formula  space group  case  method  remark  result  expt.
Cu5 Fe1 Ga4 O13 Rh2  #187  -  r2SCAN+U+rVV10  -  formation energy -1.39 eV atom⁻¹  -
Mn3 Sc1 Si1  #63  -  r²SCAN  -  net magnetic moment μ 0.00 μ_B/atom  -
LiAsSe2  Cc  -  r²SCAN  -  atomic volume 22.8 A^3/atom  volume 21.74 Å³/atom (100 K, diffraction)
antiperovskite Co3CuN  -  -  r²SCAN  -  formation energy 0.05 eV atom⁻¹  -
hexagonal Li3P  P63/mmc  -  r²SCAN  -  bulk modulus B 41 GPa  bulk modulus 30 GPa (hexagonal Na3As-type, powder, 300 K, XRD pressure-volume data)
Hf2 Se5  #11  -  r2SCAN+rVV10  -  density ρ 7.29 g/cc; decomposition energy ΔE_d (compound minus competing phases) 3 meV atom⁻¹; cohesive energy 5.17 eV atom⁻¹  -
Be1 Co5 Mn2  #38  -  r²SCAN  -  shear modulus 96 GPa; elastic modulus 240 GPa  -
Ba6 Si1  #14  -  r²SCAN  -  highest magnetic moment on any atom 0.11 μB; μ_0M 0.01 T; absolute value of the spin polarization at E_F 48 %  -
Fe3Zn3As4  Cm  -  r2SCAN+rVV10  -  formation energy -0.03 eV atom⁻¹  -
Br2 Mg2 Se1  #166  -  diffusion Monte Carlo on cohesion (with LDA's fixed nodes)  -  DMC cohesive energy 3.37 eV atom⁻¹  -
SrSn2As2  R-3m  -  GGA-PBEsol  -  atomic volume 27.1 A^3/atom  volume 27.27 Å³/atom (diffraction)
Al1 Fe3 Ti2(100)  #63  -  r²SCAN  -  work function 4.07 eV  -
Cr5 F30 Hg1 Sc5  #82  -  r2SCAN+U  -  bulk modulus B 106 GPa  -
BaPbZr2O6  Pmc21  -  r²SCAN  -  net magnetic moment μ 0.00 μ_B/atom  -
B6Sb  P-3m1  -  r2SCAN+rVV10  -  atomic volume 11.1 A^3/atom  -
Fe4 Lu1 Si2  #58  -  r²SCAN  -  net magnetic moment μ 0.00 μ_B/atom  -
Fe1 Mn1 O6 Yb2  #14  -  a test of r2SCAN's magnetic order (no splitting calculated)  not an altermagnet  mean AM spin splitting at the HSE06 level 0.000 eV  -
Au2 O4 Pb1  #88  -  the learned potential PET-MAD, at its own relaxed structure and not DFT's  -  MLIP-relaxed volume 14.49 A^3/atom; formation energy ΔE_f with structures relaxed and evaluated by a machine-learned interatomic potential -0.575 eV atom⁻¹; ML-potential decomposition energy (negative if stable, all structures relaxed with the same potential) -82 meV atom⁻¹  -
YCo2Cu3  Cmmm  double counting: fixed, bands: pbesol, kelvin: 600  PBEsol+DMFT at 600 K with a fixed double counting, paramagnetic  -  DMFT spectral gap in the paramagnetic state 0.0 eV; m*/m_band (DMFT) 1.81; γ_DMFT per f.u. 36.6 mJ/(mol K²); maximum persistent local moment μ_loc (one Cartesian component, paramagnetic DMFT) 0.59 μB; highest DMFT-calculated instantaneous local moment along the quantization axis 1.51 μB  -
Cd1 S2 Zn1  #31  -  HSE  -  formation energy -0.86 eV atom⁻¹  -
PrY3H6  R-3m  -  r2SCANh  -  atomic volume 14.3 A^3/atom  -
Cd1 Ru3 W3  #8  -  r²SCAN  the magnetic order is undecided  net magnetic moment μ 0.00 μ_B/atom  -
K3Li2Ti2F11  Immm  -  r2SCAN+U  the magnetic order is undecided  net magnetic moment μ 0.11 μ_B/atom  -
Sc2WCoOs4B2  P4/mmm  -  r²SCAN  -  density ρ 13.32 g/cc; decomposition energy ΔE_d (compound minus competing phases) 374 meV atom⁻¹; cohesive energy 6.68 eV atom⁻¹; DOS at E_F 0.84 per eV per atom  -
As1 Ca4 S4 Sc1  #129  -  r²SCAN  -  net magnetic moment μ 0.00 μ_B/atom  -
Ga2 Mg1 O6 Sn1  #33  -  r²SCAN  -  formation energy -2.20 eV atom⁻¹  -
Co1 Mn6 Nb4 Si1(01-12)  #164  no spin  GGA-PBEsol  -  E_surf 3.13 J/m2  -
In1 N4 Nb1 W1  #129  -  r²SCAN  -  density ρ 7.45 g/cc; decomposition energy ΔE_d (compound minus competing phases) 309 meV atom⁻¹; cohesive energy 5.46 eV atom⁻¹; DOS at E_F 0.06 per eV per atom  -
Cu2ZnSiTe4  Pmn21  -  r2SCAN+rVV10  -  net magnetic moment μ 0.00 μ_B/atom  -
Ga1 Ni1 Pt2  #139  -  r²SCAN  -  bulk modulus B 217 GPa  -
Al2 La1 V1  #166  -  r²SCAN  -  formation energy -0.36 eV atom⁻¹  -
Lu2 O5 Zn2  #12  -  r²SCAN  -  density ρ 7.92 g/cc; decomposition energy ΔE_d (compound minus competing phases) 70 meV atom⁻¹; cohesive energy 5.67 eV atom⁻¹  -